[DFT (LDA)] CeZrO2S2 [R3m], sheet, 1 layer: heat of formation = -2.68 eV/atom
[r²SCAN+D4] ordered In0.5Al0.5As (10-10) [P-3m1], 13.3 Å thick (remark: doubtful: it includes the strain energy of another functional's geometry): E_surf = 0.72 J/m²
[DFT-r2SCAN] Zn3S2Se [Cm]: cell parameter a = 14.37 Å, cell parameter along the b axis = 3.871 Å, unit cell dimension c = 9.231 Å, cell angle beta (conventional cell) = 105.7 degrees
[DFT-PBE] YCoGa5 [P4/mmm], neutral Co vacancy defect (Vac_Co), 28-atom supercell, elemental reference states: defect formation enthalpy ΔH_f = 1.66 eV
[DFT-PBEsol] O3-KCrS2: average volume per atom = 19.6 Å³/atom [experimental value: volume = 19.99 Å³/atom (diffraction)]
[DFT-PBEsol] MnVP2 (010) [Pmn21], 5.3 Å thick (remark: doubtful): vacuum work function = 4.98 eV
[DFT-PBE] NiSi2 [Fm-3m]: density of states within about 0.2 eV of the Fermi energy = 0.304 states/eV per atom, average Fermi velocity = 6.868 10⁵ m/s
[DFT-PBE] HfSn2 [P6222], (0001) surface, 12.6 Å film: density of states within about 0.2 eV of the Fermi energy = 0.553 states/eV per atom
[DFT-PBEsol] TiRu2Cu [P4/mmm]: density of states within about 0.2 eV of the Fermi energy = 1.145 states/eV per atom, average Fermi velocity = 3.284 10⁵ m/s
[MACE-MPA-0 (machine-learned potential)] Pb2Pd3As [R-3m], neutral As vacancy defect (Vac_As), 24-atom supercell, elemental reference states: defect formation enthalpy ΔH_f = 1.49 eV
[MACE-MPA-0 (machine-learned potential)] Na2TaNbO6 [R3]: G_Hill = 57.66 GPa, isotropic Young's modulus in the Voigt–Reuss–Hill (VRH) scheme = 147.4 GPa, c11 = 208.4 GPa, c12 = 68.79 GPa, c13 = 64.18 GPa, c33 = 186.7 GPa
[DFT-PBEsol] ordered Si0.5Sn0.5 (100) [Imm2], 8.4 Å thick hydrogen-passivated film: calculated E_g (direct) = 1.035 eV
[DFT-PBEsol] IrMoO5 [Pm]: average volume per atom = 12.9 Å³/atom
[PET-MAD-S 1.6 (machine-learned potential)] TiW2 [Fmmm]: average volume per atom = 16.1 Å³/atom
[DFT (LDA)] InAlS3 [R3c], Sb substitutional on S (Sb_S), substituted fraction x = 1/18 (remark: doubtful: it includes the strain energy of another functional's geometry): substitution energy E_sub = 3.00 eV
[MACE-MPA-0 (machine-learned potential)] CoNi2Si6 [P-3m1]: average volume per atom = 13.3 Å³/atom